- CsLiSO4 (Pnma): vdW-DF2 lattice constant a 8.827 Å, lattice constant b 5.536 Å, lattice constant c 9.691 Å; vs expt.: a = 8.809, b = 5.449, c = 9.444 Å (diffraction, on the paper's own axes)
- cubanite (CuFe₂S₃): BLYP bulk modulus 56 GPa; vs expt.: bulk modulus 55.3 GPa (orthorhombic cubanite, single crystal, 300 K, single-crystal X-ray compression)
- CsCl-type LaAg: r2SCAN+D3 isotropic shear modulus 18.3 GPa, isotropic Young's modulus 49.7 GPa, isotropic Poisson's ratio 0.357, elastic constant C11 74.1 GPa, elastic constant C12 49.6 GPa, elastic constant C13 49.6 GPa; vs expt.: C11 60.3 GPa (270 K, elastic constant measurement), C12 43.2 GPa (270 K, elastic constant measurement)
- chloropyromorphite (lead chlorophosphate): r2SCAN+D3 computed least direct gap 4.05 eV
- pyrochlore KOs₂O₆: HSEsol energy of formation -1.13 eV/atom
- cerussite (lead carbonate) (Pnma): BLYP volume 14.7 Å³/atom; vs expt.: volume 13.54 Å³/atom (diffraction)
- CrB-type scandium monosilicide: r2SCAN+D3 energy of formation -0.91 eV/atom
- Ni3Ti-type TiPd₃: HSE06 hybrid DFT volume 14.7 Å³/atom; vs expt.: TiPd3 (Pm-3m): volume 13.94 Å³/atom (diffraction)
- zinc tantalate (P4₂/mnm): r2SCAN0 static permittivity 35.2; vs expt.: ZnTa2O6 (Pbcn): static permittivity 38 (ceramic, microwave frequency)
- SrCu₂O₂ (I4₁/amd): LAK volume 15.3 Å³/atom
- BaGd2CuO5 (Pnma): HSEsol volume 13.7 Å³/atom; vs expt.: volume 14.16 Å³/atom (diffraction)
- calcium metaniobate (Pbcn): PET-MAD (a learned potential that was trained on r2SCAN), at its own relaxed structure and not DFT's energy of formation -3.13 eV/atom; vs expt.: formation enthalpy -2664 kJ/mol, or -3.068 eV/atom (powder, 298.15 K)
- manganese(II) bromide (P-3m1), geometry from r2SCAN+U with rVV10 dispersion: RPA cohesive energy 2.91 eV per atom; vs expt.: cohesive energy 3.09 eV per atom (heats of formation)
- half-Heusler ZrCoSb (F-43m): MS2 isotropic shear modulus 87.8 GPa, isotropic Young's modulus 220 GPa, isotropic Poisson's ratio 0.251, elastic constant C11 296 GPa, elastic constant C12 72.7 GPa, elastic constant C13 72.7 GPa; vs expt.: Young's modulus 201 GPa
- chalcopyrite magnesium silicon phosphide (I-42d): rev-vdW-DF2 energy of formation -0.45 eV/atom
- D03 triiron silicide: DFT-LDA longitudinal speed of sound 7.31 km/s, transverse speed of sound 3.83 km/s, Debye temperature 579 K; vs expt.: Debye temperature 435 K